With optB88-vdW, we obtain for the Nb-Sn-Pb compound Nb2Sn3Pb (Fdd2) (remark: doubtful: it includes the strain energy of another functional's geometry) a mixing energy relative to NbSn2 and NbPb2 in the Fddd structure of 7.791 meV/atom.

With r2SCAN+D3(BJ), we obtain for a neutral Te-on-I antisite in Ga2Te2BrI (Cm) (36-atom cell) a total magnetic moment per cell of 1 μ_B and a largest on-site spin moment of 0.407 μ_B.

Calculations on the Ga4BNP4(010) surface (Cm) (7.2 Å slab) with WC (remark: doubtful: it includes the strain energy of another functional's geometry) yield a surface energy γ of 0.77 J/m^2.

With optB88-vdW, we obtain for Sn2HfSiO6 (R3) a direction-averaged hole mass mh (harmonic mean) of 0.478 m_e.

With r2SCAN+rVV10+SOC, we obtain for Si-site Ga in Mn5Si3-type Zr5Si3 (substituted fraction x = 1/12) a density of states N(E) averaged over approximately EF ± 0.4 eV of 0.480 states/eV per atom.

With HISS, we obtain for the (100) facet of Rb4IrO4 (rubidium iridium oxide) (I4/m) (16.3 Å slab) (remark: not the ground state) a total magnetic moment per atom of 0.33 μB per atom.

Calculations on neutral antisite As on the Sb sublattice (site 2 of 3) in Al5As2Sb3 (R3m) (periodic cell with 40 atoms) with r2SCAN yield an average nearest-neighbor outward relaxation at the defect site of -0.133 angstrom and a displacement d_max of the most displaced host atom of 0.139 angstrom.

With HSE06+D3, we obtain for orthorhombic SiAs2 a calculated bandgap of 1.63 eV.

Calculations on the Mg-Zn-In-Ga compound Mg6ZnInGa (P-62c) with PBEsol yield a density of states N(E) averaged over approximately EF ± 0.4 eV of 0.389 states/eV per atom and a mixing energy relative to Mg6ZnGa2 and Mg6ZnIn2 in the P-62m structure of 4.393 meV/atom.

Calculations on the Cr-Ru-Be-Sn compound Cr4Ru8Be3Sn (Pm-3m) with LDA yield a MAE (positive for easy axis) of 0.000 meV/atom, a MAE density (easy axis if positive) of 0.000 MJ/m³, an orbital magnetic moment μL of the most magnetic species of 0.003 μ_B, a mixing energy relative to CrRu2Sn and CrRu2Be in the Fm-3m structure of 56.06 meV/atom, a VRH Poisson's ratio of 0.326 and a longitudinal sound velocity vl (polycrystalline) of 6.547 km/s.

Calculations on V6MoWMn8 (Fmmm) with rMS-RPBEl yield a calculated bandgap of 0.00 eV.

With vdW-DF-cx, we obtain for a (10-10) slab of Sr-Ag-Sn compound Sr2Ag6Sn (≈10-Å-thick layer, indices in the ordered crystal's lattice basis) a work function φ of 2.46 eV.

Calculations on the (100) facet of Pd5Au2Sb (palladium gold antimonide) (I4/mmm) (8.2 Å slab) with r2SCAN yield a surface energy γ of 1.33 J/m^2.

Calculations on the (110) facet of AuInSb (gold indium antimonide) (F-43m) (4.7 Å slab) with HSE06 (remark: doubtful) yield a work function φ of 4.52 eV.

With HSE06, we obtain for the (100) facet of Mg-Sc-Hf compound MgScHf (P4/nmm) (6.3 Å slab) a work function φ of 3.37 eV.

With HSE06, we obtain for the (010) facet of Na2Cu2ZrS4 (sodium copper zirconium sulfide) (C2/m) (3.7 Å slab) a calculated direct band gap of 3.256 eV.

With HSE06, we obtain for Bi substituting for In in Sc3In2Te6 (C2/m) (1 in 6) a density of states N(E) averaged over approximately EF ± 0.4 eV of 0.111 states/eV per atom.

Calculations on the (110) surface of Pd2Au6Al (C2/m) (11.6 Å film) with PBEsol yield a work function φ of 4.93 eV.

Calculations on Mg-site Sb (site 1 of 2) in MgS2O7 (P-1) (doped with 25% antimony) with N12-SX yield a calculated widest band gap in the vicinity of the Fermi level of 2.887 eV, a calculated ε(lowest unoccupied) − ε(highest occupied) of 2.219 eV, a total magnetic moment per cell of 1 μ_B and a largest on-site spin moment of 0.675 μ_B.

Calculations on Ba4PtP (C2/c) with PET-OMAD-S (machine-learned potential) yield a ΔEf of -0.62 eV atom⁻¹.

With r2SCAN+rVV10, we obtain for Cd substituting for Na in Na2AgP (Cmcm) (1 in 16) an energy of substitution of 1.36 eV.

With GAM, we obtain for the (11-20) facet of Co-Pd compound CoPd3 (R-3m) (4.0 Å slab) a work function φ of 4.45 eV.

Calculations on Mg2GaAl2InO8 (Cm) with HSE06 yield a density of 4.741 g/cm3, a mean nearest-neighbour distance of 1.912 angstrom, a lattice parameter a of 10.17 angstrom, a cell parameter along the b axis of 5.869 angstrom, a lattice constant c of 5.906 angstrom and an interaxial angle β in the conventional cell of 124.4 °.

Calculations on the (001) facet of K2SnBr4 (potassium tin bromide) (C2/m) (15.7 Å slab) with HISS yield a calculated direct band gap of 3.631 eV.

With PBEsol, we obtain for neutral antisite Ni on the Cu sublattice (next to 6 Cu and 6 Ni) in Ni-Cu compound Ni2Cu7 (P-31m) (Ni-rich limit, 27-atom supercell) a defect formation enthalpy ΔHf of -0.02 eV.

Calculations on the (11-20) facet of Na2SrO2 (sodium strontium oxide) (P-3m1) (7.5 Å slab) with HSE06 yield a mean nearest-neighbour distance of 2.293 angstrom, a slab thickness d between the centres of the outermost atoms of 5.778 angstrom and a shortest interatomic distance d_min of 2.213 angstrom.

Calculations on the Zr-Ti-Zn-Ga compound ZrTiZnGa (I-4m2) with PBEsol yield a bulk modulus of 121 GPa.

With r2SCAN, we obtain for Sc6SbSe5 (C2/m) a lattice parameter a of 6.780 angstrom, a cell parameter along the b axis of 11.74 angstrom, a lattice constant c of 6.783 angstrom, a density of 5.132 g/cm3, a mean nearest-neighbour distance of 2.726 angstrom and an interaxial angle β in the conventional cell of 109.5 °.

With rVV10, we obtain for an atomically thin sheet of ScHCl (R-3m) (1L nanosheet) a work function φ of 3.98 eV.

With PBEsol, we obtain for Li2UMo2O10 (lithium uranium molybdenum oxide) (P-1) a lattice parameter a of 5.470 angstrom, a cell parameter along the b axis of 5.850 angstrom and a lattice constant c of 8.207 angstrom. Measurements on it find a = 5.346, b = 5.83, c = 8.265 Å (X-ray diffraction, on the paper's own axes).

With HSE12, we obtain for the Ca-Mg-La compound CaMg5La2 (I4/mmm) a density of states N(E) averaged over approximately EF ± 0.2 eV of 0.477 states/eV per atom.

With PET-MAD-S 1.6 (machine-learned potential), we obtain for half-Heusler NaCdAs a longitudinal sound velocity vl (polycrystalline) of 3.976 km/s, an isotropic aggregate VS of 2.291 km/s and a θD from the mean sound velocity of 265.6 K.